Computed values

crystal; space group; system; expt.; method; remark; magnetic moment per atom [μB per atom]
Ca4GdO(BO3)3; Cm; -; -; optB86b-vdW; -; 0.39
rock-salt MnO; Fm-3m; -; -; LDA; in its own antiferromagnetic order; 0.00
shandite Co₃Sn₂S₂; -; -; saturation moment per atom = 0.1329 μB (shandite, magnetometry); vdW-DF2; -; 0.14
bcc Nb; -; -; -; r²SCAN0; -; 0.00
rock-salt YbP; -; -; -; vdW-DF-cx; -; 0.00
skutterudite EuOs₄Sb₁₂; -; -; saturation moment per atom = 0.3529 μB (1.8 K, magnetisation); revPBE; -; 0.36
CaFe4Sb12; Im-3; -; -; revPBE; -; 0.12
CoNb₂O₆; Pbcn; -; -; r²SCAN+U; -; 0.33
Ni31Si12; P321; -; -; RPBE; -; 0.00
CsTi₃Bi₅; P6/mmm; -; -; HSE06; -; 0.03
millerite (NiS); R3m; -; -; r2SCAN; in its own antiferromagnetic order; 0.00
rutile FeF₂; P4₂/mnm; -; "FeF2 (amorphous): saturation moment per atom = 1.3 μB (film, approximate; saturated at high field, below 21 K, magnetization)"; r²SCAN+D3; "D3 may have made this false; in its own antiferromagnetic order"; 0.00
orthoferrite SmFeO₃; Pnma; -; saturation moment per atom = 0.0082 μB (orthoferrite, in a saturating field, weak ferromagnetic moment of canted antiferromagnet); r²SCAN0; "in its own antiferromagnetic order; 4f moments left out"; 0.00
karelianite (V₂O₃); -; -; -; AM05; -; 0.43
Ba₂YCu₄O₈; Cmmm; -; -; r²SCAN+D4; in its own antiferromagnetic order; 0.00
GdPd; Cmcm; -; -; r²SCAN+D3; -; 3.71
Mo₂N; I4₁/amd; -; -; optB88-vdW; -; 0.00
TiB; Pnma; -; -; BEEF-vdW; -; 0.00
CuCd(SeO3)2; P21/c; -; -; vdW-DF-cx; in its own antiferromagnetic order; 0.00
rock-salt TmTe; Fm3̄m; valence configuration includes 4f; -; HSE06; in its own antiferromagnetic order; 0.00
CsGdCdSe3; Cmcm; -; -; HSEsol; in its own antiferromagnetic order; 0.00
Cu₂CoSnS₄; I4̄2m; -; -; B3LYP; in its own antiferromagnetic order; 0.00
NaOsO₃; Pnma; -; -; revPBE+D3; in its own antiferromagnetic order; 0.00
thortveitite-type Mn₂P₂O₇; -; -; -; r²SCAN+D4; in its own antiferromagnetic order; 0.00